Within r²SCAN, B3 aluminum antimonide (on the lattice of GaSb) is found to have a Hill-averaged shear modulus GH of 32.64 GPa, a Hill Young's modulus EH of 83.34 GPa, an elastic stiffness constant C11 of 92.12 GPa, an elastic stiffness constant C12 of 47.12 GPa and an elastic stiffness constant C44 of 41.89 GPa. Measurements on unstrained AlSb (F-43m) find a shear modulus of 31.9 GPa, a C11 of 87.7 GPa (single crystal, 300 K) and a C12 of 43.41 GPa (single crystal, 298 K). Measurements on unstrained AlSb (ZnS type, F-43m) find a C44 of 41.3 GPa (single crystal, adiabatic). Measurements on unstrained AlSb (zincblende, F-43m) find a Young's modulus of 79.4 GPa (isotropic polycrystal average).
MoNbS8W2 in P3m1 (+1% biaxial strain in the (0001) plane) was studied in GFN1-xTB (tight binding), where its average DOS within approximately ±0.4 eV of the Fermi level equals 0.257 states/eV per atom, its total energy per atom referenced to zero strain equals 2.205 meV atom⁻¹ and its mean in-plane stress σ∥ (positive = tensile) equals 1.949 GPa.
CuGaOSe in R3m (at 6 GPa) was studied in PBEsol, where its lattice constant a equals 3.473 angstrom, its cell length c equals 17.43 angstrom, its density equals 6.245 g/cm^3, its mean nearest-neighbor separation equals 2.088 angstrom, its shortest bond length from Cu to its first coordination sphere equals 2.026 angstrom and its longest Cu bond length in the first coordination shell equals 2.267 angstrom.
Within PET-OMat-S (machine-learned potential), CuIn3Sn in Cm is found to have a compression modulus of 48 GPa.
Within PBEsol, B1 magnesium telluride is found to have an ε∞ (isotropic average) of 8.901.
Ag2IBr in Imm2 was studied in PBE+D3, where its energy relative to the P4/nmm ordering equals -1.351 meV atom⁻¹.
Within PBE, a two-dimensional (2D) nanosheet of NbPtS4 is found to have a lattice constant a of 3.528 angstrom, a b-axis lattice constant of 6.032 angstrom, a mean nearest-neighbor separation of 2.435 angstrom, a separation of the outermost nuclei along the surface normal of 2.852 angstrom, a shortest bond length from Nb to its first coordination sphere of 2.464 angstrom and a longest Nb bond length in the first coordination shell of 2.499 angstrom.
A two-dimensional (2D) nanosheet of GeSb2SeTe3 was studied in PBEsol (remark: doubtful), where its EA equals 5.04 eV.
AgCu5Sn2 in Pm (+2% biaxial strain in the (010) plane, other dimensions held) was studied in PET-MAD-S 1.6 (machine-learned potential), where its total energy per atom referenced to zero strain equals 7.905 meV atom⁻¹ and its mean in-plane stress σ∥ (positive = tensile) equals 4.041 GPa.
Within r²SCAN, B1 rubidium iodide is found to have a direction-averaged hole mass mh (harmonic mean) of 1.215 m0 and a melting temperature Tm of 782.0 K. In the lab, it shows a melting point of 915.15 K.
Within r²SCAN, AlSn in R-3m (remark: doubtful: it includes the strain energy of another functional's geometry) is found to have a heat of formation of 0.34 eV per atom.
AlGa2In3S3Se3 in Cm was studied in r2SCAN+D3(BJ), where its calculated VBM–CBM gap equals 1.28 eV.
Within LDA, pyrite-type ZnSe2 in Pa-3 is found to have a compression modulus of 75 GPa.
Au3Cd in Pm-3m (at 12 GPa) was studied in PBE, where its average DOS within approximately ±0.2 eV of the Fermi level equals 0.302 states/eV per atom.
Ge2HfO8Zr in I-4m2 was studied in SevenNet-l3i5 (machine-learned potential), where its heat of formation equals -2.55 eV per atom.
aluminum thiophosphate (AlPS4) in I222 (+1.6% biaxial strain in the (001) plane) was studied in HSE06, where its calculated lowest direct band-gap energy E_dir equals 3.700 eV.
Al2AsSb in Pmn21 (-4.5% uniaxial strain along [010]) was studied in PBEsol, where its lattice constant a equals 4.197 angstrom, its b-axis lattice constant equals 8.021 angstrom, its cell length c equals 6.022 angstrom, its density equals 4.105 g/cm^3, its mean nearest-neighbor separation equals 2.485 angstrom and its shortest bond length from Sb to its first coordination sphere equals 2.621 angstrom.
Within PBE, cubic double perovskite BYNO (+0.75% biaxial strain in the (001) plane) is found to have a total energy per atom referenced to zero strain of 1.441 meV atom⁻¹ and a mean in-plane stress σ∥ (positive = tensile) of 2.149 GPa.
Within LDA, AsMg10Tl in Amm2 is found to have an average DOS within approximately ±0.4 eV of the Fermi level of 0.398 states/eV per atom.
AgLiSn2 in P-3m1 (at 2 GPa) was studied in PW91, where its average DOS within approximately ±0.2 eV of the Fermi level equals 0.381 states/eV per atom and its average band velocity magnitude at EF equals 9.833 10⁵ m/s.
Within PET-OMat-S (machine-learned potential), 3C-SiC in F-43m (+2% biaxial strain in the (111) plane, other dimensions held) is found to have a total energy per atom referenced to zero strain of 14.21 meV atom⁻¹ and a mean in-plane stress σ∥ (positive = tensile) of 10.35 GPa.
Within r2SCAN+D3(BJ), BiSbSe3 in Cm is found to have a density of 6.714 g/cm^3, a mean nearest-neighbor separation of 2.838 angstrom, a lattice constant a of 19.59 angstrom, a b-axis lattice constant of 4.081 angstrom, a cell length c of 13.55 angstrom and a lattice parameter β (conventional cell) of 129.0 deg.
Within PBEsol, willemite-II silicon nitride in I-43d (-3% biaxial strain in the (111) plane) is found to have a calculated VBM–CBM gap of 3.86 eV. As measured, unstrained Si3N4 (amorphous) has a band gap of 5.0 eV (approximate value).
Within PBEsol, Sr2BiTaO6 in Pmm2 (at 2 GPa) is found to have a volume of 16.1 Å³/atom.
Within PBEsol, GaIn2N4Y in Pm (-2% uniaxial strain along [001]) is found to have an electron band mass of 0.12 m0.
AsCuSe2 in P-4m2 was studied in AM05 (remark: doubtful: it relaxed to a cell whose proportions differ from the given one's by over 8%), where its heat of formation equals 0.05 eV per atom. Measurements on AsCuSe2 (phase not stated) find a formation enthalpy of -73.8 kJ/mol (298 K, EMF).
zinc-blende CdTe in F-43m (+0.8% uniaxial strain along [001]) was studied in PBE (remark: without LO-TO splitting), where its highest-frequency Γ mode without LO–TO splitting equals 131 1/cm. As measured, unstrained CdTe (F-43m) has a highest zone-centre phonon of 141 cm⁻¹ (Raman scattering).
ZB indium phosphide (+2% biaxial strain in the (001) plane, other dimensions held) was studied in PBEsol (remark: without LO-TO splitting), where its highest-frequency Γ mode without LO–TO splitting equals 284 1/cm. In experiments on unstrained InP (zinc blende (B3), F-43m), the highest zone-centre phonon is 306.9 cm⁻¹ (confocal micro-Raman).
Within PBEsol, Nb4Ni3P8 in P-4m2 (remark: doubtful: it includes the strain energy of another functional's geometry) is found to have a heat of formation of -0.71 eV per atom.
Within PBE, CNTa2 in P4/nmm (+2% biaxial strain in the (100) plane) is found to have a cell length c of 9.122 angstrom, a density of 14.23 g/cm^3, a mean nearest-neighbor separation of 2.216 angstrom, a shortest bond length from C to its first coordination sphere of 2.203 angstrom, a longest C bond length in the first coordination shell of 2.233 angstrom and a (100) out-of-plane strain of -1.419 %.
Within optB88-vdW, HfS2Se2Sn in P3m1 is found to have an electron band mass of 0.41 m0.
magnesium aluminate spinel (-1.5% biaxial strain in the (001) plane) was studied in PBEsol, where its total energy per atom referenced to zero strain equals 3.590 meV atom⁻¹ and its mean in-plane stress σ∥ (positive = tensile) equals -3.887 GPa.